[PBE] InGaAl₂O₆ (space group R3), ε_biax = +1% in the (0001) plane, all other strains zero (remark: doubtful): reciprocal of the direction-averaged inverse hole effective mass = 1.769 mₑ
[PBE0@PBE] SrBiO2Cl (space group Cmcm): calculated lowest direct bandgap = 5.519 eV; vs experimental value: band gap = 3.5 eV (powder)
[revPBE] CaPbS₂ (space group P4/mmm): reciprocal of the direction-averaged inverse hole effective mass = 0.148 mₑ
[PBEsol] Mo6PtAl (space group Pm-3), -3% uniaxial strain along [110]: mass per unit volume = 11.10 g/cm^3, average nearest-neighbour interatomic distance = 2.492 angstrom, shortest Mo nearest-neighbour distance = 2.408 angstrom, maximum first-shell bond length around molybdenum = 3.074 angstrom, mean transverse strain ε_trans = 0.973 %
[PBEsol] rock-salt TiN (space group Fm-3m), +0.75% biaxial strain in the (001) plane (remark: without LO-TO splitting): top zone-centre optical mode = 544 cm-1
[PBEsol] GeSiO₄ (space group Cc), biaxially strained by -1.6% in the (001) plane: calculated energy gap = 4.1 eV
[PBE] SnCuPF (space group P4/mmm): ΔEf = -0.7 eV/atom
[LDA] CdHgSSe (space group P3m1): ΔEf = -0.5 eV/atom
[RPBE] Sr₂TiNbO₆ (space group P4/mmm), biaxially strained by -3% in the (001) plane: energy difference ΔE with respect to the unstrained lattice = 28.92 meV per atom, mean in-plane stress (negative in compression) = -12.64 GPa
[PBEsol] Ba₂ZrPbO₆ (space group I4/m) (remark: doubtful): reciprocal of the direction-averaged inverse hole effective mass = 2.669 mₑ
[HSE06@PBE] CdMgSSe (space group P3m1): calculated energy gap = 2.7 eV
[PET-OMat-S (machine-learned potential)] In₈P₅As₂Sb (space group R3m): stiffness matrix element C44 = 21.28 GPa, Poisson's ratio νH in the Hill approximation = 0.287, Vickers hardness predicted by an empirical model = 3.816 GPa, vL (polycrystal) = 4.150 km s⁻¹, S-wave velocity of the polycrystalline material = 2.267 km s⁻¹, Debye temperature from elastic wave velocities = 246.8 K
[HSE06@PBE] In₂GaAl₂Sb₅ (space group Cm): calculated lowest direct bandgap = 1.003 eV
[PBE] VPtTe₄ (space group P2/m): total magnetic moment per atom = 0.3 μB/atom
[PET-OMat-S (machine-learned potential)] pyrite-type RuS2 (space group Pa-3), -1.5% biaxial strain in the (001) plane: energy difference ΔE with respect to the unstrained lattice = 9.181 meV per atom, mean in-plane stress (negative in compression) = -6.674 GPa
[PBE] SrPbSn₂O₆ (space group I-42m): calculated lowest direct bandgap = 1.705 eV
[r²SCAN] Pb₃Sn₂TiO₉ (space group Pm): reciprocal of the direction-averaged inverse hole effective mass = 0.837 mₑ
[LDA] SnCSi₂O₈ (space group C2), at 6 gigapascals: calculated lowest direct bandgap = 2.886 eV
[PET-OMAD-S (machine-learned potential)] SnWTe₄ (space group P2/m): bulk modulus K = 39 GPa
[HSE06] Zn₃S₂Te (space group P3m1): calculated lowest direct bandgap = 1.161 eV
[PBE] Nb₃Ta₃Al₂ (space group Pmm2): atomic volume = 18 A^3/atom
[HSE03] bismuth thiophosphate (space group I-4), in the unit cell of InPS₄: calculated lowest direct bandgap = 1.522 eV
[PBE] zinc-blende CdS (space group F-43m): atomic volume = 26 A^3/atom; vs experimental value: volume = 24.81 Å³/atom (diffraction)
[GFN1-xTB (tight binding)] HfTi₃C₃N (space group R3m), biaxially strained by -1.5% in the (0001) plane: energy difference ΔE with respect to the unstrained lattice = 6.245 meV per atom, mean in-plane stress (negative in compression) = -7.422 GPa